Calculated properties

We ran HSE06 hybrid DFT on WCa2SrO6 in P21 and found that its calculated E_g is 4.68 eV. We ran r2SCAN meta-GGA on ZnCuPt2 in P4/mmm and found that its shear modulus G is 65.9 GPa and its tensile modulus is 178 GPa. When NbMnS3 in R32 is calculated with HSE06+D3, the maximum local magnetic moment is 4.24 Bohr magnetons, the saturation magnetisation μ_0M_s is 0.00 T and the energy change from FM to the most stable non-FM ordering is -105 meV per magnetic atom. We ran DFT (PBE) on AuPd2SrSb in P4/nmm and found that its ΔH_f is -0.62 eV/atom. When ZnMn4MgAs4 in I-42m is calculated with r2SCAN meta-GGA, the magnetic moment is 0.00 μ_B/atom. We ran r2SCAN meta-GGA on CdPd2As in Cmcm and found that its shear modulus G is 23 GPa and its tensile modulus is 65 GPa. When Fe4HfP2 in P42/mnm is calculated with PBEsol, harmonic, the lowest zone-centre optic phonon wavenumber calculated with PBEsol (negative when imaginary) is 93 cm^-1, the GGA-PBEsol frequency of the top Gamma-point phonon excluding the LO shift is 459 cm^-1, the lowest cell-doubling zone-boundary phonon frequency from PBEsol (imaginary frequencies given as negative) is 78 cm^-1, the most negative phonon frequency (PBEsol, 0 if no imaginary modes) is 0 cm^-1, the PBEsol highest phonon frequency ω_max is 459 cm^-1 and the average phonon frequency (PBEsol) is 264 cm^-1. When BeSrO2 in I-42d is calculated with HSE06 hybrid DFT, the calculated minimum direct band gap is 6.55 eV. We ran PBEsol+DMFT at 600 K, paramagnetic on BaFe2O4 in Ima2 (double counting: following, kelvin: 600) and found that its gap in the paramagnetic DMFT spectral function is 4.0 eV, its largest long-lived local moment along one axis in paramagnetic DMFT is 4.6 Bohr magnetons and its largest equal-time local moment ⟨m_z²⟩^(1/2) from dynamical mean-field theory (DMFT) is 4.67 Bohr magnetons. When MnLi2F4 in Pmn21 is calculated with DFT (PBE), the ΔH_f is -2.62 eV/atom. In the lab, Ti2Se (Pnnm) shows a volume of 16.46 Å³/atom (diffraction). We ran r²SCAN+D4 on Ti2Se in R3m and found that its average volume per atom is 17.4 A^3/atom. When D-type erbium pyrosilicate is calculated with HSE06 hybrid DFT (remark: 4f moments left out), the magnetic moment is 0.00 μ_B/atom. When NiGdSi in Pnma is calculated with r2SCAN meta-GGA, the bulk modulus B_0 is 108 GPa. When ZrSc2S5 in C2/m is calculated with r2SCAN meta-GGA, the ΔH_f is -2.02 eV/atom. We ran r2SCAN meta-GGA on Co15Y2Li2 in R-3m and found that its ρ is 7.34 g/cc, its energy relative to the most stable decomposition products is 23 meV/atom, its E_coh is 4.37 eV/atom and its total DOS at the Fermi energy is 0.67 per eV per atom. When bismuth orthotantalate (BiTaO4) in I41/amd is calculated with r2SCAN meta-GGA, the ΔH_f is -2.24 eV/atom. We ran LDA against the same structure on Ti2ZnN in P63/mmc (compare: structure) and found that its relative energy ΔE_LDA with respect to the trial's reported lower-energy structure is 52 meV/atom. We ran HSE06 hybrid DFT on barium calcium carbonate (BaCa(CO3)2) in R-3m and found that its ΔH_f is -2.33 eV/atom. When BiTh2ON in Cmme is calculated with r²SCANh, the ΔH_f is -2.43 eV/atom. When Gd2UHfN4 in R3m is calculated with r2SCAN meta-GGA, the average volume per atom is 14.1 A^3/atom. We ran r²SCANh on Ruddlesden-Popper SrLa2Al2O7 in I4/mmm and found that its ΔH_f is -3.54 eV/atom. We ran r2SCAN meta-GGA on RbBiF6 in R-3 and found that its V_avg (vs. Li, lower cutoff 1.5 V) is 3.47 V, its lithium storage capacity with a lower cutoff voltage of 1.5 V is 361 mAh/g and its volumetric change when discharged against lithium to a 1.5 V cut-off is 24 %. We ran DFT (PBEsol) on Ti2FeS5 in Cmcm and found that its maximum local magnetic moment is 1.76 Bohr magnetons, its saturation magnetisation μ_0M_s is 0.00 T, its spin polarization ratio at the Fermi energy (absolute value) is 0.0 % and its energy change from FM to the most stable non-FM ordering is -60 meV per magnetic atom. We ran r²SCAN+rVV10 on Bi3Sm in Pm-3m (remark: 4f levels left out) and found that its calculated E_g is 0.00 eV. We ran r2SCAN meta-GGA on Fe3Ni6Si3O16 in Cm and found that its maximum local magnetic moment is 3.58 Bohr magnetons, its saturation magnetisation μ_0M_s is 0.00 T and its energy change from FM to the most stable non-FM ordering is -91 meV per magnetic atom. When TaMnO3F in P41 is calculated with r²SCAN+U, the maximum local magnetic moment is 4.13 Bohr magnetons, the saturation magnetisation μ_0M_s is 0.00 T and the energy change from FM to the most stable non-FM ordering is -13 meV per magnetic atom. We ran r²SCAN+rVV10 on TiMn2S6 in P-3m1 (remark: the magnetic order is undecided) and found that its maximum local magnetic moment is 3.02 Bohr magnetons, its saturation magnetisation μ_0M_s is 0.42 T and its energy change from FM to the most stable non-FM ordering is 0.0 meV per magnetic atom. When HfHgF6 in R-3 is calculated with HSE06 hybrid DFT, the calculated E_g is 5.60 eV. When GdLa3O4Cl4 in Pmm2 is calculated with r2SCAN meta-GGA, the shear modulus G is 37 GPa and the tensile modulus is 95 GPa. When Cr2O3(H2O) (phase not stated) is measured, the formation enthalpy is -358 kcal/mol (298 K). We ran r²SCAN+U+rVV10 on chromium(III) oxyhydroxide (CrO(OH)) in Cmc21 and found that its ΔH_f is -1.91 eV/atom. When Ni2ZrLiH5 in P4/mmm is calculated with DFT (PBEsol), the ρ is 5.18 g/cc and the total DOS at the Fermi energy is 0.28 per eV per atom. Experiment gives PdCdF6 (R-3) a density of 5.16 g/cm³ (LiSbF6 type, X-ray). When PdCdF6 in R-3 is calculated with r2SCAN meta-GGA, the ρ is 5.11 g/cc, the energy relative to the most stable decomposition products is -79 meV/atom and the E_coh is 3.17 eV/atom.